crystal; space group; case; observed; method; calculated VBM–CBM gap [eV]
HfPt4S4Se6; C2/m; sheet, 1 layer; -; HSE06+D3(BJ); 1.86
CsYHgSe3; Cmcm; (110) surface, 12.2 Å film; bulk CsYHgSe3 (Cmcm): band gap = 2.54 eV (single crystal, (001) face, single-crystal optical absorption); DFT-PBEsol; 1.98
(11-20)-oriented HfTa2NbN4 surface; P3m1; slab thickness = 7.5 Å; -; DFT (LDA); 0.00
Y3GaS6; Cmc21; -; band gap = 2.88 eV (powder, optical absorption edge); Hartree-Fock; 9.52
(001)-oriented NiBi2O6 surface; P42/mnm; slab thickness = 19.5 Å; -; hybrid DFT (HSE06); 0.00
Ti3IrCo2; P4/mmm; -; -; DFT (r2SCAN); 0.00
MnGaSn; -; (001)-oriented slab, approx. thickness 12 Å, In instead of the outermost Sn; -; DFT-PBEsol; 0.00
MgSnP; -; (100)-oriented slab, roughly 9 angstroms thick, using the ordered phase's crystallographic axes, outermost magnesium atoms replaced by cadmium; -; DFT (r2SCAN); 0.00
Cu5Si; P-62m; (10-10) surface, 3.8 Å film; -; hybrid DFT (HSE06); 0.00
SbNbSe4; C2/m; two-dimensional (2D) nanosheet, 1-layer-thick film; -; DFT (LDA); 0.00
MgCdSTe; Pmc21; -; -; hybrid DFT (HSE06); 2.21
(100)-oriented Ti2VGe2 surface; P4/mbm; slab thickness = 13.1 Å; -; BEEF-vdW; 0.00